Calculated properties

[DFT-HSE06] SnCdSeTe [P4mm, No. 99]: softest optical mode frequency at q = 0 (negative if unstable) = 31.30 cm⁻¹
[DD-r2SCANH] H2SO4 [C2/c], at 1.5 GPa: computed Eg^dir = 11.87 eV
[DFT-PBEsol] K₃AlP₂ [Ibam, No. 72], (001) plane strained biaxially by +0.8%: volume = 29 A^3/atom [observed: unstrained K3AlP2 (P-1): volume 29.67 Å³/atom (diffraction)]
[DFT-HSE06] Co₃PtN [Pm3̄m, No. 221], (001) plane strained biaxially by -2%: volume = 11 A^3/atom
[SCAN+rVV10] CSi5 [Imm2]: enthalpy of formation = 0.1 eV/atom
[r2SCAN+rVV10] LaCr₂Si₂C [P4/mmm, No. 123], +1% [001] uniaxial strain: computed energy band gap = 0.0 eV
[DFT-r2SCAN] ordered PbGe₀.₂₅Sn₀.₇₅ [Cmm2, No. 35]: mean density of states in a window of roughly ±0.2 eV centred on EF = 0.168 states/eV per atom
[DFT-HSE06] HfNbPtS₆ [P3m1, No. 156]: mean density of states in a window of roughly ±0.2 eV centred on EF = 0.215 states/eV per atom
[DFT-PBEsol] LaYO2H2 [P-4m2]: enthalpy of formation = -2.3 eV/atom
[DFT-PBEsol] WRh [P4/nmm, No. 129]: mean density of states in a window of roughly ±0.2 eV centred on EF = 0.861 states/eV per atom, Hill-averaged shear modulus GH = 113.8 GPa, modulus of elasticity (Hill average) = 304.1 GPa, elastic tensor component C11 = 412.3 GPa, elastic tensor component C12 = 293.4 GPa, elastic tensor component C13 = 246.6 GPa
[DFT-HSE06] SrMgHfPt₂ [I4̄m2, No. 119]: computed energy band gap = 0.0 eV
[DFT-HSE06] Sn3AsO4F3 [R3]: computed Eg^dir = 4.681 eV
[DFT-HSE06] MoNiAl₂ [Fm3̄m, No. 225], (001) plane strained biaxially by +2%: computed energy band gap = 0.0 eV
[DFT-r2SCAN] BaSc₂Y [P4/mmm, No. 123] (remark: without LO-TO splitting): highest phonon wavenumber at q = 0 (without LO–TO splitting) = 172 cm⁻¹
[MACE-MPA-0 (machine-learned potential)] CsH₂PO₃S [Cm, No. 8]: enthalpy of formation = -1.7 eV/atom
[DFT (LDA)] Rb2AgAuTe2 [P-6m2], on the lattice of K2AgAuTe2: mean density of states in a window of roughly ±0.2 eV centred on EF = 0.031 states/eV per atom